DFT results

We ran MACE-MPA-0 (machine-learned potential) on intermetallic Mo4CrMn3 [P4/mmm, #123] (+2% isotropic strain within the (001) plane) and found that its cell volume per atom is 13.7 Å3/atom.
We ran r²SCAN on YLuO3 (yttrium lutetium oxide) [Pnma, #62] (+3% isotropic strain within the (100) plane) and found that its cell volume per atom is 14.1 Å3/atom.
When Mg2Ni2Si3 (magnesium nickel silicide) [C2/m, #12] is calculated with GGA-PBEsol, the D(E) averaged from about 0.2 eV below to about 0.2 eV above EF is 0.298 states/eV per atom.
We ran HSE on intermetallic Co3AgAl4 [P4/mmm, #123] and found that its calculated band gap is 0.00 eV.
We ran r2SCAN+D3(BJ)-ATM on Sc3Y2Al2N7 (scandium yttrium aluminum nitride) [R3m, #160] and found that its enthalpy of formation is -1.82 eV per atom.
When Ti6C (titanium carbide) [P-31m, #162] is calculated with MS2, the cell volume per atom is 15.7 Å3/atom.
We ran MACE-MPA-0 (machine-learned potential) on Ti3Bi2Sb [Cmcm] (remark: without LO-TO splitting) and found that its highest Γ-point phonon frequency is 205 1/cm.
When Sr2Cu2Cr2TeS5 [Pm, #6] is calculated with SCAN+rVV10, the electron band mass is 0.82 m0.
When N [C2/m] is calculated with HSE06+D3, the cell parameter along the b axis is 4.997 Å, the lattice constant c is 3.657 Å, the density is 1.091 g/cm3, the mean nearest-neighbor separation is 1.102 Å, the conventional unit-cell parameter β is 127.9 degrees and the distance from nitrogen to the closest atom in its first coordination shell is 1.102 Å. When N2 (solid) is measured, the density is 1035 kg/m³.
We ran GGA-PBEsol on Sc4Mn4PbSi3 (scandium manganese lead silicide) [I4mm, #107] (in the ferromagnetic phase) and found that its D(E) averaged from about 0.4 eV below to about 0.4 eV above EF is 0.778 states/eV per atom, its electron spin polarization in an energy window around EF is -14.49 % and its maximum atom-resolved spin moment is 2.095 μB.
We ran r²SCAN on P3Cl14Br [I4/m, #87] (-2% [110] uniaxial strain) and found that its electron band mass is 0.86 m0.
We ran GFN1-xTB (tight binding) on ordered MoS0.5Se1.5 [P3m1, #156] (+3% isotropic strain within the (0001) plane) (remark: doubtful: it relaxed to a cell whose proportions differ from the given one's by over 8%) and found that its lowest zone-center optical phonon frequency (negative if imaginary) is 12.90 1/cm.
When ordered Mg0.5Cd0.5Te [P-4m2, #115] is calculated with GGA-PBEsol, the harmonic mean of the directional hole effective masses is 0.282 m0, the Voigt–Reuss–Hill shear modulus is 12.82 GPa, the modulus of elasticity (Hill average) is 34.65 GPa, the elastic constant C11 is 60.24 GPa and the elastic constant C12 is 23.66 GPa.
We ran HSE on Mg3CuO4 [Cmmm] (remark: doubtful) and found that its calculated band gap is 2.45 eV.
When HgSnSe (mercury tin selenide) [R3m, #160] is calculated with MVS, the calculated smallest direct gap is 0.570 eV.
We ran HSE on Ga2BN3 [Imm2, #44] (at a pressure of 5 GPa) and found that its calculated band gap is 4.25 eV.
We ran HISS on intermetallic UAu2 [P6/mmm, #191] (remark: not the ground state; doubtful: it relaxed to a cell whose proportions differ from the given one's by over 8%) and found that its cell volume per atom is 21.2 Å3/atom. When it is measured, the volume is 20.31 Å³/atom (diffraction).
We ran r²SCAN on CuMn2NbO6 (copper manganese niobium oxide) [R3, #146] and found that its Debye temperature from elastic constants is 445.0 K.
When intermetallic CoFe7 [Fm-3m, #225] is calculated with rVV10, the D(E) averaged from about 0.2 eV below to about 0.2 eV above EF is 1.624 states/eV per atom, the electron spin polarization in an energy window around EF is 21.28 % and the maximum atom-resolved spin moment is 1.215 μB.
We ran RPA@PBEsol on Fe2GaSi [P4/mmm] (remark: doubtful: it includes the strain energy of another functional's geometry) and found that its enthalpy of formation is -0.21 eV per atom.
When BiAs2Te3 [P-3m1, #164] (sheared by +2.4% between the [1-100] and [0001] axes) is calculated with HSE06+D3(BJ), the calculated smallest direct gap is 0.157 eV.
When Cu2HgGeSeTe3 [Cm, #8] (+2.4% isotropic strain within the (001) plane) is calculated with r²SCAN, the cell volume per atom is 27.7 Å3/atom.
We ran GGA-PBEsol on Fe3Co4 [R3] and found that its enthalpy of formation is 0.05 eV per atom.
When ordered GaTe0.25Se0.75 [Cm, #8] is calculated with HSE06+D3, the energy relative to the ordered Pm structure is -3.303 meV atom⁻¹.
We ran WC on Ruddlesden-Popper Ba2SnO4 [I4/mmm] (at 3 GPa) and found that its electron band mass is 0.38 m0.
When Y3ScBi4O12 [Pm] is calculated with HSE, the calculated band gap is 3.40 eV.
We ran vdW-DF-cx on ilmenite-type lithium niobate (uniaxial ε_[1-100] = +2.25%, ε⊥ = 0) (remark: doubtful) and found that its harmonic mean of the directional hole effective masses is 1.855 m0.
When intermetallic Ta6FeAlGa [P-6, #174] is calculated with PBEsol+DMFT, the largest long-lived d-shell local moment in the paramagnetic state is 0.106 μB, the largest instantaneous d-shell magnetic moment is 1.726 μB and the effective mass enhancement is 1.048.
When Sc2SbS [R-3m, #166] is calculated with MACE-MPA-0 (machine-learned potential), the lowest zone-center optical phonon frequency (negative if imaginary) is 138.3 1/cm.
When ordered Rb0.4Na0.6Br [C2/m, #12] (uniaxial ε_[001] = +1%, ε⊥ = 0) is calculated with GGA-PBEsol, the electron band mass is 0.34 m0.
We ran HSE on Cr3GaTiSe8 (chromium gallium titanium selenide) [R3m, #160] (↑↑↓) and found that its maximum atom-resolved spin moment is 3.031 μB.
When HfTiVTa2C5 [Pm, #6] (+1.6% isotropic strain within the (001) plane) is calculated with GGA-PBEsol, the cell volume per atom is 10.8 Å3/atom.